Calculated properties

crystal	space group	case	method	volume [Å^3/atom]	experiment
L10 CoPt	P4/mmm	uniaxial strain ε = +0.5% along [001]	optB88-vdW	13.5	unstrained CoPt (P4/mmm): volume 13.34 Å³/atom (diffraction)